Simulation summary

crystal	space group	system	measured	method	remark	result
Si₃Se₄	No. 55	-0.8% uniaxial strain along [010]	-	r²SCAN	-	energy relative to the unstrained cell 3.781 meV/atom; uniaxial stress, positive in tension -0.918 GPa
ordered In₀.₆Al₀.₄As₀.₂Sb₀.₈	No. 160	-1% biaxial strain in the (10-10) plane	-	SevenNet-0 (machine-learned potential)	without LO-TO splitting	highest zone-center phonon frequency 302 cm⁻¹
Ba₂SrO₃	No. 164	-	-	evGW0@r2SCAN	-	calculated smallest direct gap 4.047 eV
In₆P₅As	No. 21	-	-	r²SCAN	-	formation energy -0.38 eV per atom
Al2InGaN4	Amm2	-	-	PBEsol	-	lowest optical phonon at the zone centre (negative if imaginary) 110.3 cm⁻¹
BaCaSnO₄	No. 63	-	-	SevenNet-0 (machine-learned potential)	without LO-TO splitting	highest zone-center phonon frequency 728 cm⁻¹
Td-tungsten diselenide	No. 31	-	WSe2 (P63/mmc): volume = 20.26 Å³/atom (diffraction)	r2SCAN+D3(BJ)-ATM	-	volume 21.5 Å³ per atom
η-manganese(II) nitride	-	-1.5% biaxial strain in the (001) plane	-	r2SCAN+rVV10	-	volume 10.2 Å³ per atom
MoAu₃	No. 59	-	-	r²SCAN	doubtful	shear modulus (Hill average) 40.94 GPa; Young's modulus (Hill average) 112.2 GPa; Poisson's ratio (Hill average) 0.370; longitudinal speed of sound in a polycrystal 3.486 km/s; transverse speed of sound in a polycrystal 1.581 km/s; elastic Debye temperature 204.8 K
HgSnBiAs	No. 24	-	-	AM05	-	volume 32.9 Å³ per atom
Heusler TiFe₂Al	-	-	-	PBEsol	-	formation energy -0.48 eV per atom
Cs₂NaIrCl₆	No. 225	-0.8% uniaxial strain along [110]	-	vdW-DF3-opt2	-	energy relative to the unstrained cell 0.210 meV/atom; uniaxial stress, positive in tension -0.302 GPa
Ti₃Fe₂Ga₃	No. 189	-	-	HSE06	-	formation energy -0.13 eV per atom
Ba₂CrTaSO₅	No. 107	-	-	r²SCAN	not the ground state	density 6.972 g/cm³; mean distance to the nearest neighbour 2.197 Å; lattice constant a 5.756 Å; lattice constant c 8.908 Å; mean distance from the Ta site to its 5 nearest neighbours 1.993 Å
ZrTa₂Ru	No. 99	-	-	PBEsol	-	elastic constant C13 142.8 GPa; elastic constant C33 254.2 GPa; elastic constant C44 96.65 GPa; Drude plasma energy (mean over directions) 5.918 eV; Drude plasma energy (in the basal plane) 6.392 eV; Drude plasma energy (along c) 4.830 eV
lime (calcium oxide)	-	+0.8% uniaxial strain along [110]	unstrained CaO (Fm-3m): highest zone-centre phonon = 295 cm⁻¹ (infrared dielectric response)	PBEsol	without LO-TO splitting	highest zone-center phonon frequency 281 cm⁻¹
Al4As2PSb	I-4	-	-	HISS+SOC	-	calculated smallest direct gap 1.900 eV; hole mass (harmonic mean over directions) 0.289 m_e
CuAu-ordered CuAlSe2	P-4m2	-	-	rev-vdW-DF2	-	lowest optical phonon at the zone centre (negative if imaginary) 36.55 cm⁻¹
ordered Mg₀.₆Zn₀.₄Te	No. 119	+1.5% uniaxial strain along [001]	-	PBEsol	-	static dielectric constant 9.4
ordered Ga₀.₅Al₀.₅P₀.₂₅Sb₀.₇₅	No. 42	-	-	HSE06	-	volume 26.7 Å³ per atom
ZrMoZn₄	No. 216	-	-	r²SCAN	-	density of states within about 0.2 eV of the Fermi level 0.407 states/eV per atom; Drude plasma energy (mean over directions) 2.313 eV; resistivity times mean free path, ρλ (mean over directions) 28.50 10⁻¹⁶ Ω m²
In2Te5	I4/m	-	In2Te5 (phase not stated): formation enthalpy = -175.3 kJ/mol (298.15 K)	r²SCAN	-	formation energy -0.33 eV per atom
NaLaSn₂O₆	No. 146	-	-	HSE12s	doubtful	volume 12.6 Å³ per atom
ScMnPt2	I4/mmm	-	-	SevenNet-l3i5 (machine-learned potential)	-	formation energy -0.87 eV per atom
hafnium ditelluride	No. 186	-2% biaxial strain in the (0001) plane	-	optB88-vdW	-	volume 31.3 Å³ per atom
ZrAgGe₂	No. 129	-	-	LDA (VWN)	doubtful	density of states within about 0.2 eV of the Fermi level 0.445 states/eV per atom
CaMgSn₂O₆	No. 44	-	-	PBEsol	-	static dielectric constant 38.3
gallium(II) sulfide	No. 166	+0.75% shear strain between [11-20] and [0001]	-	r2SCAN+D3(BJ)	-	energy relative to the unstrained cell 0.040 meV/atom; shear stress 0.078 GPa
bcc tantalum	-	-1.5% biaxial strain in the (111) plane	unstrained Ta (Im-3m): plasma energy = 7.2 eV (295 K, Drude fit)	PBEsol	-	density of states within about 0.2 eV of the Fermi level 1.334 states/eV per atom; mean Fermi velocity 6.039 10⁵ m/s; Drude plasma energy (mean over directions) 9.232 eV; Drude plasma energy (in the basal plane) 9.223 eV; Drude plasma energy (along c) 9.252 eV; resistivity times mean free path, ρλ (mean over directions) 4.059 10⁻¹⁶ Ω m²
MgRuPdIn	F-43m	-1.6% biaxial strain in the (111) plane	-	r2SCAN-L	-	density of states within about 0.2 eV of the Fermi level 0.423 states/eV per atom; mean Fermi velocity 5.527 10⁵ m/s; energy relative to the unstrained cell 7.456 meV/atom; mean in-plane stress, positive in tension -4.671 GPa
Hg₃Cu	No. 139	-	-	PBEsol	doubtful	mean Fermi velocity 10.16 10⁵ m/s
In2Al4N5P	P3m1	-	-	PET-OMat-S (machine-learned potential)	-	bulk modulus 134 GPa